tetragonal TlInSe2 (I4/mcm), (110) surface
functional: HSE06, as a correction to r²SCAN+rVV10
remark: about 1.2 eV more on a face of like energy
HSE06 ionization potential of the most stable surface: 4.54 eV
HSE06 electron affinity: 3.44 eV

(001)-oriented orthorhombic GaAsSe surface (Pnma)
functional: r²SCAN+rVV10
ionization potential: 5.46 eV

orthorhombic BiNbO4 (Pnna)
functional: r²SCAN, harmonic
r2SCAN frequency of the lowest optical mode at Γ (negative values denote imaginary frequencies): 19 cm^-1
r2SCAN frequency of the highest-lying Γ phonon before the LO-TO correction: 882 cm^-1
lowest cell-doubling phonon frequency (r2SCAN, negative if imaginary): 22 cm^-1
max. imag. phonon freq. (r2SCAN, listed as negative, 0 if none): 0 cm^-1
highest phonon frequency calculated with r2SCAN: 883 cm^-1
centre of gravity of the r²SCAN vibrational density of states: 331 cm^-1
lab value: highest zone-centre phonon = 894 cm⁻¹ (powder, Raman scattering at room temperature)

hexagonal RbScS2 (P63/mmc)
functional: the study of doping limits (r²SCAN, against HSE06's band edges)
n-type doping limit (E_CBM − EF): -0.40 eV
p-type doping limit above the VBM: -0.18 eV

monoclinic Nd2O2(O2) (C2/m)
functional: r²SCAN
crystal density: 6.70 g/cm^3
formation energy with respect to competing phases: -59 meV atom⁻¹

rhombohedral Y8C3O (R-3m)
functional: rev-vdW-DF2
interlayer sliding barrier: 11.04 meV Å⁻²
interlayer sliding barrier (at the harder gap if there are two): 11.04 meV Å⁻²

cubic Ca2Ta2O7 (Fd-3m)
functional: the study of doping limits (r²SCAN, against HSE06's band edges)
n-type doping limit (E_CBM − EF): 0.31 eV
p-type doping limit above the VBM: 0.74 eV

Ba3Hf2Se7 (I4/mmm)
functional: G₀W₀@r²SCAN (with r²SCAN's spin-orbit coupling added)
minimum vertical band gap from one-shot GW with spin-orbit coupling: 1.55 eV
calculated G0W0+SOC direct–fundamental gap difference: 0.24 eV

MnGe7As8Te20 (P1)
functional: r²SCAN+rVV10
remark: the magnetic order is undecided
maximum local magnetic moment: 4.36 μB
μ0M: 0.06 T
min(E_non-FM) − EFM: -1 meV per magnetic atom

orthorhombic BaCa2Sn2O7 (Cmc21)
functional: DD-r²SCANH with spin-orbit coupling
calculated band-gap energy: 4.87 eV

Ta16SiC8As7 (P-6m2)
functional: r²SCAN
bulk elastic modulus: 234 GPa

YTaB4 (P6/mmm)
functional: r²SCAN
net magnetization: 0.00 μ_B/atom